Mn2Co3S2 (R-3m), under biaxial strain of -4.5% in the (0001) plane, other dimensions fixed; PET-OMat-S (machine-learned potential); strain energy: 36.09 meV atom⁻¹; average in-plane stress (σxx + σyy)/2 (tensile > 0): -10.68 GPa
lithium zinc thiophosphate (I-4), at a pressure of 0.5 GPa; GGA-PBE; single-crystal elastic constant C33: 45.59 GPa; single-crystal elastic constant C44: 22.80 GPa; VRH Poisson's ratio: 0.289; longitudinal sound velocity vl (polycrystalline): 4.557 km s⁻¹; aggregate shear-wave velocity VS: 2.484 km s⁻¹; elastic Debye temperature θD: 296.1 K
tungstic oxide (P4/nmm); BLYP; single-crystal elastic constant C33: 119.8 GPa; single-crystal elastic constant C44: 52.25 GPa
CaCu2GeSe4 (I-4); MACE-MPA-0 (machine-learned potential) (remark: without LO-TO splitting); highest phonon wavenumber at q = 0 (without LO–TO splitting): 224 1/cm
pyrochlore Y2Hf2O7 (Fd-3m), at 8 GPa; SevenNet-0 (machine-learned potential); frequency of the lowest Γ-point optical mode (negative values denote imaginary frequencies): 66.80 1/cm
SnZrS2Se2 (Cm), (100) in-plane biaxial strain of -2.4%; GGA-PBE; average DOS within approximately ±0.2 eV of the Fermi level: 0.133 states/eV per atom
NbBiCs4I12 (R-3m); GGA-PBE (remark: doubtful); directionally averaged hole effective mass (harmonic mean): 1.335 m_e
PtSiCSn (R3m); r²SCAN+rVV10 (remark: without LO-TO splitting); highest phonon wavenumber at q = 0 (without LO–TO splitting): 768 1/cm
wurtzite aluminium nitride; GGA-PBE; atomic volume: 11 Å³ per atom [lab value: volume 10.43 Å³/atom (diffraction)]
Ca2PCl (P3m1); GGA-PBEsol; atomic volume: 28 Å³ per atom
Zr4CAs4 (I4/mmm), (001) in-plane biaxial strain of -2.4%; PET-OMat-S (machine-learned potential) (remark: without LO-TO splitting); highest phonon wavenumber at q = 0 (without LO–TO splitting): 345 1/cm
AlInO3 (R32); r²SCAN (remark: doubtful); directionally averaged hole effective mass (harmonic mean): 1.752 m_e
Si3Ge8C (Pm); PET-OMat-S (machine-learned potential); elastic Debye temperature θD: 391.8 K
barium iron tantalate (P4/mmm), (001) in-plane biaxial strain of -1%; vdW-DF-cx (remark: not the ground state); net magnetization: 0.4 μB per atom
Al2Ga2NP3 (Cm); GGA-PBE; atomic volume: 18 Å³ per atom
InGaS3 (R32); GW (G0W0@PBE); calculated direct gap Eg,dir: 1.350 eV [lab value: InGaS3 (P61): band gap 2.73 eV (imaging spectroscopic ellipsometry)]
Ga2S2Se (Imm2), (100) in-plane biaxial strain of +2.4%; GGA-PBE (remark: without LO-TO splitting); highest phonon wavenumber at q = 0 (without LO–TO splitting): 325 1/cm
GaAl2In3Se4Te2, sheet, +1.5% uniaxial strain along the shortest lattice vector; PBE0@PBE; calculated direct gap Eg,dir: 3.054 eV
Ta4MoS8 (P-3m1); LDA; average DOS within approximately ±0.4 eV of the Fermi level: 0.492 states/eV per atom
NiFeB (Fmmm); PW91; net magnetization: 0.6 μB per atom
Ti (Im-3m); GGA-PBE (remark: doubtful: the cell is unstable against strain in DFT); single-crystal elastic constant C11: 92.69 GPa; single-crystal elastic constant C12: 113.1 GPa; single-crystal elastic constant C44: 40.14 GPa
CdZnSSe (Pmm2), on the lattice of PbZnSSe; HSEsol; calculated direct gap Eg,dir: 1.225 eV [lab value: Cd0.5Zn0.5S0.5Se0.5 (wurtzite, P63mc): band gap 2.45 eV (film, 300 K, optical transmission)]
ordered Zr0.25Ti0.75O2 (C222), under +1.2% shear between [100] and [010]; GGA-PBE (remark: doubtful: the cells may differ in a second way, such as a distortion that only some of them made, so their differences needn't come from the stated change); me*: 0.70 m_e
NaGeI3 (Pm-3m); HSE; calculated Eg: 0.3 eV